{"formula": "PdRb2I5", "sg": "C2/m, no. 12", "xc": "HSE06", "calculated minimum direct energy gap [eV]": 0.68}
{"formula": "IrAlBiO6", "sg": "P312, no. 149", "xc": "HSE06", "calculated minimum direct energy gap [eV]": 0.87, "density ρ [g/cc]": 7.98}
{"formula": "CoPt3O6", "sg": "Cmmm", "xc": "HSE06", "calculated minimum direct energy gap [eV]": 1.38, "density ρ [g/cc]": 11.14}
{"formula": "ZnNa2S2", "sg": "P-4m2, no. 115", "xc": "HSE06", "calculated minimum direct energy gap [eV]": 2.92}
{"formula": "PdRb2C2", "sg": "P-3m1, no. 164", "experiment": "smallest direct gap = 2.77 eV (powder, diffuse reflectance)", "xc": "HSE06", "calculated minimum direct energy gap [eV]": 2.44}
{"formula": "As2TeSe2", "sg": "Cmc21", "experiment": "As2TeSe2 (amorphous): optical gap = 1.01 eV (optical absorption edge)", "xc": "HSE06", "calculated minimum direct energy gap [eV]": 1.85, "calculated band gap in the presence of spin-orbit coupling [eV]": 1.56}
{"formula": "calcium hydride fluoride (CaHF)", "sg": "P4/nmm, no. 129", "xc": "HSE06", "calculated minimum direct energy gap [eV]": 3.81}
{"formula": "bismuth oxyselenide (Bi2O2Se)", "sg": "P-3m1, no. 164", "xc": "HSE06+D3", "calculated minimum direct energy gap [eV]": 2.62, "density ρ [g/cc]": 9.46, "decomposition energy ΔE_d (compound minus competing phases) [meV/atom]": 92}
{"formula": "TlBa2SbO6", "sg": "C2/m", "xc": "HSE06", "calculated minimum direct energy gap [eV]": 1.49}
{"formula": "kawazulite (Bi2Te2Se)", "experiment": "band gap = 0.28 eV (kawazulite, rhombohedral tetradymite-type, 295 K, infrared transmission)", "xc": "HSE06", "calculated minimum direct energy gap [eV]": 0.76}
{"formula": "titanium nitride fluoride (TiNF)", "sg": "Pbcm, no. 57", "xc": "HSE06", "calculated minimum direct energy gap [eV]": 2.41, "density ρ [g/cc]": 4.30}
{"formula": "TlBiO2", "sg": "P-4", "xc": "HSE06", "calculated minimum direct energy gap [eV]": 2.75}
{"formula": "Sn2Ag5Cl9", "sg": "I4/mmm, no. 139", "xc": "HSE06", "calculated minimum direct energy gap [eV]": 1.87}
{"formula": "potassium aurate (KAuO2)", "sg": "Pmmm, no. 47", "experiment": "density = 7.06 g/cm³ (X-ray powder diffraction)", "xc": "HSE06", "calculated minimum direct energy gap [eV]": 3.52, "density ρ [g/cc]": 6.83, "decomposition energy ΔE_d (compound minus competing phases) [meV/atom]": 27}
{"formula": "defect chalcopyrite zinc aluminum selenide", "experiment": "band gap = 3.68 eV (single crystal, 10 K, direct, from A exciton series limit, E||c, excitonic reflection spectra), density = 4.37 g/cm³ (direct experimental density, not x-ray)", "xc": "HSEsol", "calculated minimum direct energy gap [eV]": 3.28, "density ρ [g/cc]": 4.39, "decomposition energy ΔE_d (compound minus competing phases) [meV/atom]": -10}
{"formula": "InCu2NaI6", "sg": "C2, no. 5", "xc": "HSE06", "calculated minimum direct energy gap [eV]": 1.61}
{"formula": "chalcopyrite AgTlSe2", "xc": "HSE06", "calculated minimum direct energy gap [eV]": 0.06, "density ρ [g/cc]": 6.65, "decomposition energy ΔE_d (compound minus competing phases) [meV/atom]": -36}
{"formula": "V2Na7F11", "sg": "C2/m, no. 12", "xc": "r2SCAN+U", "calculated minimum direct energy gap [eV]": 2.89}
{"formula": "SnRb2TeO6", "sg": "P-31c, no. 163", "xc": "HSE06", "calculated minimum direct energy gap [eV]": 4.42}
{"formula": "chalcopyrite magnesium silicon phosphide", "sg": "I-42d, no. 122", "experiment": "band gap = 2.34 eV (chalcopyrite, UV-vis-NIR transmittance)", "xc": "r2SCAN+rVV10", "calculated minimum direct energy gap [eV]": 1.55}
{"formula": "Na7Re2N7", "sg": "P1", "xc": "HSE06", "calculated minimum direct energy gap [eV]": 2.96}
{"formula": "CuPt-ordered InAs0.5P0.5", "xc": "HSE06", "calculated minimum direct energy gap [eV]": 0.83}
{"formula": "TlMn2AsTe", "sg": "P4/mmm, no. 123", "xc": "HSE06", "calculated minimum direct energy gap [eV]": 1.67}
{"formula": "AlAcSnBr8", "sg": "I-4", "xc": "HSE06", "calculated minimum direct energy gap [eV]": 3.98}
{"formula": "LaYO6C2", "sg": "Cm, no. 8", "xc": "HSE06", "calculated minimum direct energy gap [eV]": 4.69, "density ρ [g/cc]": 4.52}
{"formula": "Ir2InPS3", "sg": "Ima2, no. 46", "xc": "HSE06", "calculated minimum direct energy gap [eV]": 1.67}
{"formula": "MnLu2K2O5", "sg": "P3m1, no. 156", "xc": "r²SCAN", "calculated minimum direct energy gap [eV]": 1.42}
{"formula": "AlP", "sg": "Pm-3n", "experiment": "AlP (phase not stated): smallest direct gap = 3.62 eV (77 K)", "xc": "r²SCAN", "calculated minimum direct energy gap [eV]": 1.85}
{"formula": "CsLu2BiSe6", "sg": "Cm", "xc": "HSE06+D3", "calculated minimum direct energy gap [eV]": 2.24, "density ρ [g/cc]": 6.77, "decomposition energy ΔE_d (compound minus competing phases) [meV/atom]": 46}
{"formula": "Si2O7S", "sg": "C222_1, no. 20", "xc": "HSE06", "calculated minimum direct energy gap [eV]": 7.50, "density ρ [g/cc]": 2.24, "decomposition energy ΔE_d (compound minus competing phases) [meV/atom]": -15}
{"formula": "FeLiF4", "sg": "I4_1md, no. 109", "xc": "HSE06", "calculated minimum direct energy gap [eV]": 5.21, "density ρ [g/cc]": 3.52}
{"formula": "ZnNa2SiTe4", "sg": "Pc, no. 7", "xc": "HSEsol", "calculated minimum direct energy gap [eV]": 2.66, "calculated band gap in the presence of spin-orbit coupling [eV]": 2.30, "density ρ [g/cc]": 4.18, "decomposition energy ΔE_d (compound minus competing phases) [meV/atom]": 48}